DFT results

* HfTi₅C₃N₃ in Cm: PBEsol volume per atom 10.0 Å³ per atom
* SiGe in P6₃/mmc: MACE-MPA-0 (machine-learned potential) volume per atom 18.4 Å³ per atom
* Al2O3 in R3m: PBEsol (remark: without LO-TO splitting) highest optical phonon frequency at Γ 857 1/cm [experiment: Al2O3 (corundum, R-3c): highest zone-centre phonon 751 cm⁻¹ (ceramic, Raman backscattering)]
* Sn₂InNbO₆ in Amm2: PBE calculated energy band gap 1.94 eV
* W₂Mo₂S₇Se in P3m1, (0001) plane strained biaxially by +1%: GFN1-xTB (tight binding) (remark: doubtful: it relaxed to a cell whose proportions differ from the given one's by over 8%) electron effective mass 0.82 m_0
* NaLaRu₂O₆ in I-42m, biaxially strained by +1.6% in the (001) plane, cell otherwise fixed: PBE mean nearest-neighbour distance 2.106 Å, d_min(O–first shell) 1.995 Å, longest O bond length in the first coordination shell 2.016 Å
* HfSi₂N₄ in Cc, ε_[100] = -3.6%, uniaxial: r²SCAN hole effective mass (harmonic mean over directions) 1.958 m_0, ΔE vs. the undeformed cell 13.23 meV per atom, axial stress under uniaxial loading (tensile positive) -11.18 GPa
* sinoite (disilicon dinitride oxide), ε_[001] = -1%, uniaxial: PBEsol static dielectric constant 6.2 [experiment: unstrained Si2N2O (Cmc21): static permittivity 4.8 (ceramic, at 10 GHz)]